DFT results

crystal, space group, case, measured, method, remark, largest atomic spin magnetic moment [Bohr magnetons]
2H-molybdenum diselenide, "P6₃/mmc, No. 194", "neutral vacant Mo site (Va_Mo), +3.6% biaxial strain in the (0001) plane, 24-atom supercell", -, LDA, -, 0.000
NiPS3, C2/m, -, "ordered moment 1.05 μB (monoclinic layered honeycomb, for Ni, quoted from earlier experiment)", rev-vdW-DF2, -, 1.036
TiBrCl, "P4/nmm, No. 129", "(100)-oriented surface, 6.9 Å thick", -, HSE06, -, 1.595
SrPbTi2O6, I4mm, "Ga substituting for Pb, 1 in 4", -, PBE, doubtful, 0.371